Calculated properties

Formula, Symmetry, System, Functional, Calculated smallest direct gap [eV], lab value
HfIn₂O₅, Cmcm, "(001) facet, slab thickness = 5.4 Å", HSE06, 2.882, -
cadmium metastannate (CdSnO₃), R3c, "(112̄0) facet, slab thickness = 8.3 Å", HSE06, 2.223, bulk CdSnO3 (Pnma): optical gap 3.0 eV (at an unstated temperature)